First-principles data

crystal & space group & case & method & remark & result & experimental value \\
\hline
SnS2 & R-3m & - & HSE06+D3(BJ) & - & calculated largest energy gap near the Fermi level 2.162 eV; calculated energy gap between occupied and unoccupied states 2.162 eV & SnS2 (2H polytype, hexagonal layered, P-3m1): band gap = 2.25 eV (single crystal, 300 K, FTIR optical absorption) \\
cubic thallium chloride & Fm$\bar{3}$m & - & RS-DDH & - & calculated largest energy gap near the Fermi level 3.701 eV; calculated energy gap between occupied and unoccupied states 3.701 eV & TlCl (CsCl structure, Pm-3m): band gap = 3.25 eV (4.2 K, indirect, X6+ to R6-) \\
tetragonal CsNaSe & P4/nmm & Hg dopant on a Na site (Hg$_\text{Na}$), sublattice concentration 1/8 & DFT-r2SCAN & - & calculated largest energy gap near the Fermi level 1.298 eV; calculated energy gap between occupied and unoccupied states 0.000 eV & - \\
trigonal Ga$_7$AlSe$_7$S & P3m1 & - & rVV10 & - & calculated largest energy gap near the Fermi level 0.525 eV; calculated energy gap between occupied and unoccupied states 0.525 eV & - \\
trigonal CaH$_2$O$_2$ & P$\bar{3}$m1 & neutral missing Ca atom (V$_\text{Ca}$), 45-atom supercell & HLE17 & - & calculated largest energy gap near the Fermi level 5.744 eV; calculated energy gap between occupied and unoccupied states 0.018 eV & - \\
orthorhombic vanadium pentoxide & Fdd2 & - & DFT-HSE06 & doubtful: it relaxed to a cell whose proportions differ from the given one's by over 8% & calculated largest energy gap near the Fermi level 4.466 eV; calculated energy gap between occupied and unoccupied states 4.466 eV & V2O5 (orthorhombic layered (Pmmn)): optical gap = 2.3 eV (single crystal, 300 K, transmission EELS) \\
rhombohedral KNa$_2$AsI$_6$ & R3 & Zn dopant on an As site (Zn$_\text{As}$), sublattice concentration 1/4 & LC-ωPBE & doubtful & calculated largest energy gap near the Fermi level 4.379 eV & - \\
tetragonal Rb$_3$AuI$_2$ & I4/mmm & - & SCAN0 & - & calculated largest energy gap near the Fermi level 4.644 eV; calculated energy gap between occupied and unoccupied states 4.644 eV & - \\
monoclinic Ga2S3 & Cc & Pb substituting for Ga (site 2 of 2), 1 in 12 & PBEsol+D3(BJ) & - & calculated largest energy gap near the Fermi level 1.061 eV; calculated energy gap between occupied and unoccupied states 0.000 eV & undoped Ga2S3 (α, monoclinic, Cc): optical gap = 3.44 eV \\
Y2SnTe4 & P-1 & Pb substituting for Sn, 1 in 5 & DFT (LDA) & - & calculated largest energy gap near the Fermi level 0.509 eV; calculated energy gap between occupied and unoccupied states 0.509 eV & - \\
tetragonal tribarium silicate & I4/mcm & Bi dopant on a Ba site (Bi$_\text{Ba}$) (10-fold site), sublattice concentration 1/12 & GW (G0W0@HSE06) & - & calculated largest energy gap near the Fermi level 2.800 eV; calculated energy gap between occupied and unoccupied states 2.800 eV & - \\
triclinic In$_5$AlAs$_4$Sb$_2$ & P1 & neutral antisite As on the In sublattice (As$_\text{In}$) (site 1 of 5), 24-atom supercell & HISS+SOC & - & calculated largest energy gap near the Fermi level 0.266 eV; calculated energy gap between occupied and unoccupied states 0.266 eV & - \\